DFT results

Formula  Space group  System  Theory  V/N [Å3/atom]  measured
hexagonal Hf2SiO  #194  -  DFT (r2SCAN)  14  -
rhombohedral Ga5PAs3Sb  #160  -  DFT (r2SCAN)  23  -
monoclinic Mg4O3F2  #12  -  PET-OMAD-S (machine-learned potential)  10  -
cubic Nb3Au  #223  (111) plane strained biaxially by +3%  DFT (r2SCAN)  18  unstrained Nb3Au (Pm-3n): volume 17.56 Å³/atom (diffraction)